Computed values

compound, symmetry, case, method, remark, result, measured
Rb₂LiPF₆, "Fm3̄m, No. 225", -, DFT (PBEsol), -, ΔH_f -2.5 eV per atom, -
NaMg₃CdP₃, "Pmm2, No. 25", -, mBEEF, -, ΔH_f -0.5 eV per atom, -
TiGeO₄, "I4̄, No. 82", "biaxial ε_∥ = +0.75%, (001) plane", r2SCAN meta-GGA, -, calculated bandgap 4.7 eV, -
AgAuBi8, C222, -, r2SCAN meta-GGA, doubtful, mean density of states in a window of roughly ±0.2 eV centred on E_F 0.365 states/eV per atom, -
WMoO₆, -, "sheet, in-plane strain: +0.8%, biaxial", r2SCAN meta-GGA, -, calculated bandgap 1.7 eV, -
lead(II) zirconate, "Amm2, No. 38", uniaxially strained by +0.75% along [001], r2SCAN+SOC, -, m_e* 0.40 m_0, -
VMnIrNi, "Pmmm, No. 47", -, WC, doubtful, atomic orbital magnetic moment (most magnetic element) 0.028 μB, -
HfZrMo₄O₁₆, "C2/m, No. 12", uniaxially strained by +3% along [100], DFT (PBEsol), -, longest Zr bond length in the first coordination shell 2.084 Å, -
In2AlAs3, Cmcm, -, r2SCAN meta-GGA, -, V/N 22 Å³ per atom, -
hcp cobalt metal, "P6₃/mmc, No. 194", uniaxially strained by -0.8% along [11̄00], HSE06 hybrid DFT, -, mean density of states in a window of roughly ±0.2 eV centred on E_F 0.503 states/eV per atom; spin polarization near the Fermi level -62.31 %; maximum local spin moment 2.045 μB, "unstrained Co (P63/mmc): ordered moment 1.71 μB (powder, for Co)"
Pb₂Hg₂SSe₃, "P3m1, No. 156", -, HSE06 hybrid DFT, -, calculated E_g (direct) 1.194 eV, -
ScMnCu2, P4/mmm, -, DFT-LDA, -, mean density of states in a window of roughly ±0.2 eV centred on E_F 0.718 states/eV per atom; mean carrier speed at the Fermi energy 3.210 10⁵ m/s; spin polarization near the Fermi level -77.71 %; maximum local spin moment 2.105 μB, -
CaCu2SiTe3S, Pc, -, r2SCAN meta-GGA, doubtful, m_e* 0.99 m_0, -
Mg₂GeSiP₄, "I4̄, No. 82", -, SCAN+rVV10, doubtful, m_e* 0.38 m_0, -
germanium(IV) oxide, "Pbca, No. 61", -, AM05, doubtful: it includes the strain energy of another functional's geometry, ΔH_f -1.6 eV per atom, GeO2 (phase not stated): formation enthalpy -535 kJ/mol
Pb₂H₂Cl₄, "P2₁/c, No. 14", -, r2SCAN+rVV10, -, V/N 26 Å³ per atom, -